Calculated properties

compound & space group & case & method & remark & result & expt. \\
\hline
BiTaN2S & P-6m2, #187 & neutral Bi vacancy defect (VBi), relative to the pure elements, supercell of 30 atoms & PBEsol & - & formation energy E_f 2.17 eV & - \\
RuIrO4 & Cmmm, #65 & neutral O vacancy defect (VO) (next to 2 Ir and 1 Ru), 24-atom supercell at -1.5% (100) epitaxial strain ({110} in tetragonal indexing), pure-element chemical potentials & SCAN & doubtful: it includes the strain energy of another functional's geometry & formation energy E_f 3.79 eV & - \\
FeCoPd2 & Pmmm & - & PBE & - & electronic density of states near the Fermi level (within about 0.2 eV) 0.981 states/eV per atom; Fermi velocity averaged over the Fermi surface 2.809 10⁵ m/s; spin polarization P close to the Fermi level -70.98 %; largest local spin magnetic moment μ_spin 3.054 Bohr magnetons & - \\
CsCl-type TlI & - & (1 1 0) facet, 5.9 Å slab & LDA & doubtful: it includes the strain energy of another functional's geometry & surface energy γ 0.16 J/m^2 & - \\
rock salt ZrN & Fm-3m, #225 & - & PBE & - & lattice constant a 4.595 angstrom & a = 4.577 Å (fcc) \\
ScInAl4N6 & Cm & - & PBEsol & - & lattice constant a 5.625 angstrom; b-axis lattice constant 9.785 angstrom; unit-cell parameter c 5.107 angstrom & - \\
Al6P3SbAs2 & C2, #5 & - & PBE & - & average nearest-neighbor distance around Sb (CN = 4) 2.621 angstrom; average nearest-neighbor distance around As (CN = 4) 2.469 angstrom & - \\
WMoS3Te & P3m1 & Se substituting for S (site 1 of 3), 1 in 12 & r²SCAN+D3(BJ) & - & theoretical widest gap in the density of states around EF 0.605 eV; theoretical electronic gap between occupied and empty levels 0.605 eV & - \\
In2Ga2SSe3 & Cm & sheet, 2 layers & PBE+D3(BJ) & doubtful & ionization energy 5.94 eV & - \\
Bi2Te3 & R-3m, #166 & sheet, layer count 2 & r²SCAN+D4 & - & theoretical band gap Eg 0.77 eV & Bi2Te3 (rhombohedral tetradymite, R-3m): band gap = 0.14 eV (film, 10 layers, 300 K, ARPES) \\
GaSe & P-6m2, #187 & sheet, layer count 4 & HSE06@PBE & - & E_vac − E_CBM 3.77 eV & GaSe (phase not stated): electron affinity = 3.35 eV \\
Sc4AlGaN6 & C2/m & - & PBEsol & - & density 4.770 g cm⁻³; average nearest-neighbour interatomic distance 2.135 angstrom; lattice constant a 5.407 angstrom; b-axis lattice constant 9.172 angstrom; unit-cell parameter c 5.406 angstrom; angle β between the conventional lattice vectors a and c 110.5 degrees & - \\
hexagonal GaS & - & - & rev-vdW-DF2 & - & theoretical band gap Eg 1.46 eV & band gap = 2.5 eV \\
monoclinic AlNbO4 & C2/m, #12 & (1 0 0) facet, 11.6 Å slab & PBEsol & - & theoretical minimum direct band gap 3.409 eV & - \\
orthorhombic Ag3Sn & - & (1 0 0) facet, 12.2 Å slab & PBE+D3 & - & electronic density of states near the Fermi level (within about 0.2 eV) 0.283 states/eV per atom & - \\
FeB-type TiSi & Pnma & (001) surface, 10.0 Å film & PBEsol & doubtful: it includes the strain energy of another functional's geometry & surface energy γ 2.70 J/m^2 & - \\
Hf4Nb2CN5 & P3m1, #156 & Sn substituting for Nb (SnNb) (next to 3 C and 3 N), with 25% tin & PBE & - & electronic density of states near the Fermi level (within about 0.4 eV) 0.270 states/eV per atom & - \\
Mn3AgN & C222, #21 & Co substituting for Mn (CoMn) (site 2 of 2), 1-in-18 replacement & PBEsol & doubtful & lattice constant a 5.514 angstrom; b-axis lattice constant 5.519 angstrom; unit-cell parameter c 3.785 angstrom; average bond length at the dopant site (2 nearest neighbors) 1.875 angstrom; volume change per atom -0.217 % & - \\
ordered W0.8Mo0.2 & C2/m, #12 & (1 0 0) facet, 6.4 Å slab & PBEsol & - & average nearest-neighbour interatomic distance 2.606 angstrom; geometric slab thickness excluding atomic radii 4.847 angstrom; minimum interatomic distance 2.559 angstrom & - \\
BaSrNiWO6 & F-43m, #216 & - & PBEsol & - & largest local spin magnetic moment μ_spin 1.579 Bohr magnetons & - \\
In9AlGa2N12 & P31m, #157 & - & PBEsol & - & mixing energy relative to In3AlN4 and In3GaN4 in the P3m1 structure -0.424 meV atom⁻¹ & - \\
MoB-type WB & - & (1 1 0) facet, 5.6 Å slab & r²SCAN & - & electronic density of states near the Fermi level (within about 0.4 eV) 0.419 states/eV per atom & - \\
Pt3ZnSO5 & Pm, #6 & - & PBE & doubtful & harmonic mean of the directional hole effective masses 0.674 m₀ & - \\
CdSbSe3 & C2/m, #12 & sheet, layer count 2 & PBE0@PBE & doubtful: the cells may differ in a second way, such as a distortion that only some of them made, so their differences needn't come from the stated change & ionization energy 6.65 eV & - \\
Cu2InGaO4 & P-3m1, #164 & (10-10) facet, 8.2 Å slab & PBEsol & - & average nearest-neighbour interatomic distance 1.886 angstrom; geometric slab thickness excluding atomic radii 7.629 angstrom; minimum interatomic distance 1.820 angstrom & - \\
wurtzite ZnS & P63mc & (10-10) surface, 13.3 Å film & PET-OMat-S+D3(BJ) (machine-learned potential) & - & surface energy γ 0.64 J/m^2 & - \\
GaAlO3 & R3m, #160 & sheet, layer count 3 & PBE+D3(BJ) & - & average nearest-neighbour interatomic distance 1.841 angstrom; separation of the outermost nuclei along the surface normal 18.19 angstrom; mean spacing of neighbouring layers 6.883 angstrom & - \\
CdSn5S6 & Pm, #6 & neutral Cd-on-Sn antisite defect (CdSn) (site 3 of 5), simulation box of 24 atoms & optB86b-vdW & - & theoretical widest gap in the density of states around EF 0.652 eV; theoretical electronic gap between occupied and empty levels 0.652 eV & - \\
VW2N3 & Amm2, #38 & - & PET-OMat-S (machine-learned potential) & - & V/N 9.8 Å³/atom & - \\
MoCoAl10 & R-3, #148 & Zn substituting for Al (ZnAl) (next to 9 Al and 3 Co), with 2.5% zinc & LDA & - & electronic density of states near the Fermi level (within about 0.4 eV) 0.456 states/eV per atom & - \\
Hf2ZrTiS8 & - & neutral S vacancy defect (VS) (next to 2 Hf and 1 Ti) in a sheet, relative to the pure elements, supercell of 36 atoms & PBEsol & doubtful & formation energy E_f 2.59 eV & - \\
ordered Sb2Se1.5Te1.5 & C2/m, #12 & sheet, layer count 2 & HSE06@PBE & - & theoretical band gap Eg 0.55 eV & bulk Sb2Se1.5Te1.5 (alloy): optical gap = 0.09 eV (optical properties) \\